DFT results

wurtzite zinc oxide, -0.8% biaxial strain in the (0001) plane
functional: Tersoff (force field)
remark: without LO-TO splitting
highest zone-center phonon: 671 cm-1
experiment: unstrained ZnO (P63mc): highest zone-centre phonon = 551.7 cm⁻¹ (single crystal, 10 K, inelastic neutron scattering)

WReS4, sheet, -1% uniaxial strain along a shortest lattice vector
functional: r²SCAN
transverse strain in the plane: -0.082 %

AgCu2Al3 (space group P4/mmm)
functional: GGA-PBE
density of states within about 0.2 eV of the Fermi level: 0.341 states/eV per atom

Rb2PdC2 (space group P-3m1)
functional: PET-OMAD-S+D3(BJ) (machine-learned potential)
volume: 25 Å³/atom
experiment: volume = 26.30 Å³/atom (diffraction)

TiMoCo (space group Ima2)
functional: PW91
density of states within about 0.2 eV of the Fermi level: 1.036 states/eV per atom

Li2ZrMoO6 (space group R3)
functional: GGA-PBE
remark: doubtful: it includes the strain energy of another functional's geometry
formation energy: -2.4 eV/atom

Pb2BiTaO6 (space group Amm2), -0.5% biaxial strain in the (001) plane
functional: GGA-PBEsol
longest distance from Ta to its first shell of neighbours: 1.911 Å
strain normal to the (001) plane: 0.895 %

TaMoN2 (space group Pmm2), on the lattice of TaNbN2
functional: GGA-PBE
density of states within about 0.2 eV of the Fermi level: 0.417 states/eV per atom
mean Fermi velocity: 4.131 10⁵ m/s
Drude plasma energy (mean over directions): 4.457 eV
resistivity times mean free path, ρλ (mean over directions): 11.73 10⁻¹⁶ Ω m²

Sn2CTe6 (space group C222)
functional: GGA-PBEsol
formation energy: 0.5 eV/atom

RuRhCo2 (space group P2/m)
functional: GGA-PBEsol
remark: doubtful
mean Fermi velocity: 2.228 10⁵ m/s

Ba3SnO4, sheet, -1% uniaxial strain along a shortest lattice vector
functional: HSE06@PBE
calculated smallest direct gap: 1.404 eV

SnSi2CGe2 (space group P3m1)
functional: GGA-PBEsol
bulk modulus: 90 GPa